crystal & symmetry & system & method & remark & result & lab value \\
\hline
MgHf3N4 & Pm-3m & +2.4% shear strain between [001] and [110] & HSE06 & - & calculated band gap 0.00 eV & - \\
BaAs2P & C2/m, no. 12 & - & PBEsol & - & shear modulus (Hill average) 23.22 GPa; Young's modulus (Hill average) 59.03 GPa; Poisson's ratio (Hill average) 0.271; longitudinal speed of sound in a polycrystal 3.809 km/s; transverse speed of sound in a polycrystal 2.134 km/s & - \\
Sn2AgIn2 & P3m1, no. 156 & - & PBEsol & - & bulk modulus 52 GPa & - \\
Mg2STe & I-42d, no. 122 & - & vdW-DF-C09 & - & calculated smallest direct gap 2.481 eV & - \\
NiAs-type ScTe & P63/mmc & -1% biaxial strain in the (11-20) plane & r2SCAN & - & density of states within about 0.2 eV of the Fermi level 0.768 states/eV per atom; energy relative to the unstrained cell 2.023 meV/atom; mean in-plane stress, positive in tension -1.187 GPa & - \\
WSr2CO6 & P-1, no. 2 & - & vdW-DF3-opt1 & doubtful & electron effective mass 0.37 electron masses & - \\
SnCa3F2 & Cmcm, no. 63 & - & PBEsol & - & lowest optical phonon at the zone centre (negative if imaginary) 47.52 cm⁻¹ & - \\
ZnCd3SeTe3 & Cm, no. 8 & - & HSE06 & - & formation energy -0.63 eV per atom & - \\
GaIn2Sb2As & P3m1, no. 156 & - & PET-OMAD-S (machine-learned potential) & - & elastic constant C44 18.71 GPa; Poisson's ratio (Hill average) 0.294; Vickers hardness (empirical estimate) 3.253 GPa; longitudinal speed of sound in a polycrystal 3.622 km/s; transverse speed of sound in a polycrystal 1.957 km/s; elastic Debye temperature 208.4 K & - \\
Li2O & P42/mnm & - & PBEsol & - & static dielectric constant 7.5 & Li2O (Fm-3m): static permittivity 8.1 (single crystal, 298 K) \\
MoAs2 & C2/m, no. 12 & - & r2SCAN & without LO-TO splitting & highest zone-center phonon 302 cm⁻¹ & - \\
Sr2SSe & R-3m, no. 166 & - & HSE06 & doubtful: it includes the strain energy of another functional's geometry & energy relative to the P4/mmm structure -8.26 meV/atom & - \\
CuAg3Cl4 & I-42m, no. 121 & +1.2% biaxial strain in the (100) plane & r²SCAN+rVV10 & - & volume 24.0 Å³ per atom & - \\
Pb6S5 & C2/m, no. 12 & - & PBEsol & - & volume 26.7 Å³ per atom & - \\
Ag3UO4 & I4/mmm & - & PBEsol & doubtful & calculated band gap 0.00 eV & - \\
GaCoMn2 & F-43m, no. 216 & - & AM05 & - & magnetic moment 1.69 μB per atom & saturation moment per atom 0.505 μB (polycrystal, SQUID magnetometry at 5 K in 5 T) \\
HfCaSi2O7 & C2, no. 5 & - & r²SCAN+D3(BJ) & doubtful & hole mass (harmonic mean over directions) 2.499 m_e & - \\
TaWGeSi3 & P4mm & +1.6% biaxial strain in the (100) plane, other dimensions held & r2SCAN & - & density of states within about 0.2 eV of the Fermi level 0.225 states/eV per atom; energy relative to the unstrained cell 10.62 meV/atom; mean in-plane stress, positive in tension 7.199 GPa & - \\
Cd3Hg2Se5 & R3m & - & PBEsol & - & volume 28.4 Å³ per atom & - \\
CsO & Cmce, no. 64 & +2.25% uniaxial strain along [010] & GAM & - & lowest optical phonon at the zone centre (negative if imaginary) 28.43 cm⁻¹; mean electronic relative permittivity 3.219; long-wavelength refractive index (mean over directions) 1.794 & - \\
InCu2Mg3 & P4/mmm, no. 123 & on the lattice of Mg3Au2In & SG4 & - & density of states within about 0.2 eV of the Fermi level 0.320 states/eV per atom & - \\
AcRbTe2 & P6_3/mmc, no. 194 & - & PBEsol & without LO-TO splitting & highest zone-center phonon 134 cm⁻¹ & - \\
Al2Ti & P2/m, no. 10 & - & WC & - & density of states within about 0.2 eV of the Fermi level 0.574 states/eV per atom & - \\
RuLiF6 & P312, no. 149 & +2% biaxial strain in the (11-20) plane & PBEsol & - & largest spin moment on one atom 1.718 μB; energy relative to the unstrained cell 1.687 meV/atom; mean in-plane stress, positive in tension 1.067 GPa & - \\
Zn4Au3AgZr4 & Imm2, no. 44 & - & r2SCAN & - & volume 17.7 Å³ per atom & - \\
Al3Ru4W & I4/mmm, no. 139 & - & r²SCAN+D3(BJ) & - & volume 13.5 Å³ per atom & - \\
SnSi3 & P-4m2, no. 115 & - & LDA & doubtful: the gap is so narrow that the bands may be crossed or inverted & calculated band gap 0.11 eV & - \\
ErZrTi2P2 & I4mm & - & PET-OMat-S (machine-learned potential) & - & volume 17.4 Å³ per atom & - \\
BaMgAl & I4/mmm & -1% uniaxial strain along [110] & PBEsol & - & lowest optical phonon at the zone centre (negative if imaginary) 67.66 cm⁻¹ & - \\
ZnMg3O4 & P-6m2, no. 187 & at 3 GPa & PBEsol & without LO-TO splitting & highest zone-center phonon 584 cm⁻¹ & - \\
Co2Ni2AsP & Imma & - & r²SCAN+rVV10 & - & volume 11.5 Å³ per atom & - \\
PdHf8 & I4/mmm, no. 139 & - & r2SCAN & - & formation energy -0.03 eV per atom & - \\